calcium hydroxide (Pmn2$_{1}$) by r²SCAN+rVV10 → density 2.40 g/cm³, energy above competing phases 34 meV/atom, cohesive energy 4.54 eV/atom [experiment: Ca(OH)2 (P-3m1): cohesive energy 2097.9 kJ/mol (298.15 K, enthalpy of atomisation at 298 K); Ca(OH)2 (phase not stated): density 2.24 g/cm³ (hexagonal)]
Hg$_{3}$O (P3$_{1}$21) by r²SCAN+rVV10 → shear modulus 13.4 GPa, Young's modulus 36.5 GPa
AgMgYP$_{2}$ (P3m1) by r²SCAN+rVV10 → density 4.67 g/cm³, energy above competing phases 30 meV/atom, cohesive energy 4.29 eV/atom
SrNaSb (P$\bar{6}$2m) by DFT (r2SCAN) → density 4.03 g/cm³, energy above competing phases -86 meV/atom, cohesive energy 2.84 eV/atom
NiLaBN (P4/nmm) by DFT-PBE → volume 13 Å³ per atom [experiment: volume 13.29 Å³/atom (diffraction)]
KNa3TeO5 (C2/m) by r²SCAN+rVV10 → volume 15 Å³ per atom
BeB$_{3}$P$_{3}$O$_{13}$ (P1) by DD-r²SCANH → excess of the least direct gap over the band gap by DD-r2SCANH 0.12 eV
NbTiTe$_{2}$Se$_{2}$ (P2/m) by r²SCAN+rVV10 → net moment 0.0 μB per atom
W$_{2}$Cl$_{6}$F (P4$_{2}$/mmc) by r²SCAN+U → energy of formation -1.2 eV per atom
OsTiSrNaO$_{6}$ (C2/m) by r²SCAN+U → largest atomic moment 1.18 μB, magnetisation 0.00 T, size of the spin polarisation at Fermi level 0.0 %, lead of parallel spins over the best other order -169 meV per magnetic atom
filled skutterudite Fe$_{4}$CeP$_{12}$ (Im$\bar{3}$) by DFT (r2SCAN) → bulk modulus 169 GPa [experiment: bulk modulus 162 GPa (filled skutterudite, high-pressure X-ray diffraction)]
Mn$_{3}$Co$_{2}$LiO$_{8}$ (Cm) by DFT (r2SCAN) → density 5.00 g/cm³, energy above competing phases 24 meV/atom, cohesive energy 4.96 eV/atom
AlZnF$_{5}$ (Immm) by DFT (r2SCAN) → energy of formation -3.3 eV per atom
Mn$_{2}$MgAs$_{2}$ (P$\bar{3}$m1) by hybrid DFT (HSE06) → energy of formation -0.6 eV per atom
FeLaNaN$_{2}$ (I4mm) by DFT (r2SCAN) → density 4.80 g/cm³, energy above competing phases 283 meV/atom, cohesive energy 4.38 eV/atom, states at Fermi level 0.40 per eV per atom
rubidium tetrachloromanganate(II) (I4/mmm) by r²SCAN+U → volume 30 Å³ per atom [experiment: volume 29.40 Å³/atom (diffraction)]
brezinaite (Cr$_{3}$S$_{4}$) (C2/m) by DFT-PBE → volume 16 Å³ per atom [experiment: volume 15.71 Å³/atom (diffraction)]
AcLi$_{3}$I$_{6}$ (C2) by r²SCAN+rVV10 → energy of formation -1.5 eV per atom
NbTeIBr$_{2}$ (P2/c) by r²SCAN+rVV10 → energy of formation -0.8 eV per atom
OsLiO$_{4}$ (C2/m) by r²SCAN+rVV10 → energy of formation -1.3 eV per atom
PaCsF$_{6}$ (P6$_{3}$/mmc) by DFT (r2SCAN) → theoretical band gap 5.0 eV
BaK$_{2}$As$_{2}$ (I4/mmm) by hybrid DFT (HSE06) → net moment 0.0 μB per atom
TlFeS2 (I-42d) by DFT (r2SCAN) → density 5.36 g/cm³, cohesive energy 3.70 eV/atom [experiment: TlFeS2 (raguinite): density 6.33 g/cm³ (from X-ray cell)]
U2O2Cl5 (Cmcm) by DFT (r2SCAN) → net moment 0.3 μB per atom